DFT results

Q: What does DFT-PBEsol give for Mo1 Si4 Ti1 (space group F222) (-1% uniaxial strain along [100])?
A: The calculated band gap is 0.00 eV.

Task: estimate the revTPSS result for B1 AlN (remark: without LO-TO splitting).
Answer: highest zone-center phonon 457 cm-1
In the lab, AlN (F-43m) shows a highest zone-centre phonon of 646 cm⁻¹ (film, infrared spectroscopic ellipsometry).

Q: What does DFT-PBE give for PbZrO3 (space group Amm2)?
A: The energy relative to the Pnma structure is -2.02 meV/atom.

Q: What does DFT-PBE give for In1 N4 Sc3 (space group Cmmm)?
A: The energy relative to the P2/m order is 1.517 meV/atom.

Task: estimate the PET-OMAD-S (machine-learned potential) result for Br1 Mg1 N3 Zr2 (space group P4/mmm).
Answer: elastic constant C44 37.47 GPa and Poisson's ratio (Hill average) 0.274

Q: What does r2SCAN+D3(BJ) give for Ba1 Cl2 (space group P-3m1)?
A: The energy relative to the P-62m structure is 165.5 meV/atom.

Q: What does DFT-PBE give for Al2 Ir1 Ta1 (space group I-4m2)?
A: The density of states at the Fermi level is 0.556 states/eV per atom and the mean Fermi velocity is 3.513 10⁵ m/s.

Task: estimate the DFT-r2SCAN result for Cs2 Nb1 O6 Ta1 (space group P4/mmm) (remark: doubtful).
Answer: hole mass (harmonic mean over directions) 0.611 m_e

Q: What does DFT-PBEsol give for Hg1 S2 Zn1 (space group P3m1) (+3% uniaxial strain along [11-20], other dimensions held) (remark: without LO-TO splitting)?
A: The highest zone-center phonon is 313 cm-1.

Q: What does DFT-PBE give for Co1 Mo1 (space group Pm-3m)?
A: The magnetic moment is 1.03 μB/atom.

Task: estimate the SevenNet-l3i5 (machine-learned potential) result for C2 Ge3 Si3 Sn2 (space group R3m) (remark: doubtful: it relaxed to a cell whose proportions differ from the given one's by over 8%).
Answer: shear modulus (Hill average) 15.24 GPa, Young's modulus (Hill average) 42.42 GPa, elastic constant C11 74.75 GPa, elastic constant C12 43.96 GPa, elastic constant C13 74.15 GPa and elastic constant C33 140.4 GPa

Q: What does DFT-PBE give for Ti1 W1 (space group Cmmm) (+3.6% uniaxial strain along [001])?
A: The calculated band gap is 0.00 eV.

Q: What does rVV10 give for Mg1 Pb1 Se1 Te1 (space group R3m)?
A: The elastic constant C13 is 22.03 GPa, the elastic constant C33 is 70.66 GPa and the elastic constant C44 is 6.95 GPa.

Q: What does r2SCAN+D4 give for Ga3 In1 S1 Se3 (space group P3m1) (+2.25% biaxial strain in the (0001) plane)?
A: The hole mass (harmonic mean over directions) is 0.239 m_e.

Q: What does DFT-PBE give for Tl5Cl4I (space group P4/mmm) (remark: without LO-TO splitting)?
A: The highest zone-center phonon is 160 cm-1.

Q: What does revTPSS give for Cu1 Ti1 (space group Amm2) (-3% uniaxial strain along [100], other dimensions held)?
A: The density of states within about 0.2 eV of the Fermi level is 0.993 states/eV per atom.

Task: estimate the MACE-MPA-0 (machine-learned potential) result for SnAl2SiO6 (space group R3).
Answer: lowest optical phonon at the zone centre (negative if imaginary) 121.9 cm⁻¹

Q: What does DFT (LDA) give for K2 O6 Sb1 Ta1 (space group P4/mmm)?
A: The formation energy is -2.50 eV/atom.

Task: estimate the PET-OMat-S+D3(BJ) (machine-learned potential) result for In2 S1 Se2 (space group P-3m1) (remark: without LO-TO splitting).
Answer: highest zone-center phonon 221 cm-1

Task: estimate the DFT-PBE result for Cl12 Cs4 Ge1 Ti1 (space group R-3m) (remark: doubtful).
Answer: hole mass (harmonic mean over directions) 2.645 m_e

Q: What does DFT-PBE give for As3 Mo1 Ta1 (space group C2/m) (-0.5% uniaxial strain along [100])?
A: The volume is 18.3 Å³/atom.

Q: What does DFT-PBE give for Hg3 Pb1 S6 Zn2 (space group P3m1)?
A: The calculated smallest direct gap is 0.262 eV.

Task: estimate the DFT-PBEsol result for Cs2Pb2Cl3Br3 (space group Cm) (+0.8% biaxial strain in the (100) plane).
Answer: calculated smallest direct gap 1.687 eV
Experiment gives unstrained CsPbBr1.5Cl1.5 (alloy, Pnma) a band gap of 2.6 eV (diffuse reflectance).

Task: estimate the MACE-MPA-0 (machine-learned potential) result for As1 Bi1 S6 Sn1 Tl2 (space group P3) (remark: without LO-TO splitting).
Answer: highest zone-center phonon 326 cm-1

Task: estimate the DFT-r2SCAN result for SiSn (space group P-3m1).
Answer: density of states within about 0.2 eV of the Fermi level 0.260 states/eV per atom

Task: estimate the PBE+D3(BJ)-ATM result for KSrCO3F (space group P-6m2).
Answer: calculated smallest direct gap 4.184 eV
In experiments on it, the optical gap is 6.36 eV (single crystal, UV transmission cut-off wavelength).

Task: estimate the DFT-PBE result for pyrite-type PtSb2 (space group Pa-3).
Answer: volume 23.4 Å³/atom
When it is measured, the volume is 22.28 Å³/atom (diffraction).

Q: What does PET-OMat-S (machine-learned potential) give for Au1 Co1 Cu1 In1 (space group F-43m)?
A: The volume is 15.2 Å³/atom.

Task: estimate the PBE+D3(BJ) result for AlB2As3 (space group P-3m1) (at 0.5 GPa).
Answer: volume 16.0 Å³/atom

Task: estimate the DFT-r2SCAN result for AlH3 (space group R-3c) (-0.8% biaxial strain in the (0001) plane) (remark: without LO-TO splitting).
Answer: highest zone-center phonon 2071 cm-1

Task: estimate the DFT-PBE result for Ag1 W1 (space group Pmma).
Answer: formation energy 0.67 eV/atom

Task: estimate the PET-MAD-S 1.6 (machine-learned potential) result for Au1 Co1 Zr4 (space group I422) (+2.4% shear strain between [100] and [001]).
Answer: energy relative to the unstrained cell 1.301 meV/atom and shear stress 0.886 GPa